First-principles data

## (C₂H₆)(CH₄)(HCl)₂(PBrF₂) [No. 1]
r²SCAN+rVV10 results
calculated energy gap: 5.26 eV

## Ni2In-type CaF₂ [No. 194]
an optimally tuned hybrid results
calculated energy gap: 11.22 eV
experiment: CaF2 (fluorite, Fm-3m): band gap 12.11 eV (298 K)

## monazite-type CaSO₄
hybrid DFT (HSE06) results
calculated energy gap: 8.32 eV

## K₂PrSbS₄ [No. 13]
hybrid DFT (HSE06) results
remark: 4f levels left out
calculated energy gap: 1.84 eV

## Ti₂IrCuGe₂ [No. 122]
hybrid DFT (HSE06) results
calculated energy gap: 0.52 eV

## LiY₃MgAs₄ [No. 160]
hybrid DFT (HSE06) results
calculated energy gap: 0.22 eV

## WO₃ [No. 167]
G0W0 with spin-orbit coupling results
calculated energy gap: 1.84 eV
experiment: WO3 (P21/c): band gap 2.7 eV

## orthorhombic LaGaO₃
hybrid DFT (HSE06) results
calculated energy gap: 5.45 eV
experiment: band gap 4.4 eV

## ordered BaGe₂Te₁.₅Se₃.₅ [No. 46]
r²SCAN+rVV10 results
calculated energy gap: 0.99 eV

## Cu13Mg3Co4Pt3Rh3O26 [R3]
r²SCAN+U results
calculated energy gap: 1.00 eV

## scheelite-type NaBiW₂O₈ [No. 82]
hybrid DFT (HSE06) results
calculated energy gap: 4.15 eV
experiment: NaBiW2O8 (alloy, I41/a): band gap 3.5 eV (300 K, optical transmission)

## Mg₂TaCu₃As₄ [No. 111]
HSEsol results
calculated energy gap: 1.28 eV

## MgRuSe₄ [No. 14]
hybrid DFT (HSE06) results
calculated energy gap: 1.28 eV

## Th3P4-type La₃S₄
r²SCAN+rVV10 results
calculated energy gap: 0.00 eV

## InS9 [P-3]
hybrid DFT (HSE06) results
calculated energy gap: 2.80 eV

## InC₃Te [No. 187]
hybrid DFT (HSE06) results
calculated energy gap: 0.11 eV

## LiLuAl4C4 [P-3m1]
hybrid DFT (HSE06) results
calculated energy gap: 0.93 eV

## Si₂As [No. 166]
hybrid DFT (HSE06) results
calculated energy gap: 0.75 eV

## johachidolite (CaAlB₃O₇)
DD-r²SCANH results
calculated energy gap: 9.08 eV

## Cs₂HgSiTe₄ [No. 121]
DD-r²SCANH with spin-orbit coupling results
calculated energy gap: 1.74 eV

## Lu₄Pt₃N₄ [No. 215]
r²SCAN+rVV10 results
remark: without spin-orbit coupling
calculated energy gap: 0.00 eV

## Mg₅Zn(NO₃)(OH)₇F₄ [No. 4]
hybrid DFT (HSE06) results
calculated energy gap: 4.17 eV

## Ra3SnS [Pnma]
hybrid DFT (HSE06) results
calculated energy gap: 0.51 eV

## FeHfTe [No. 216]
hybrid DFT (HSE06) results
calculated energy gap: 1.80 eV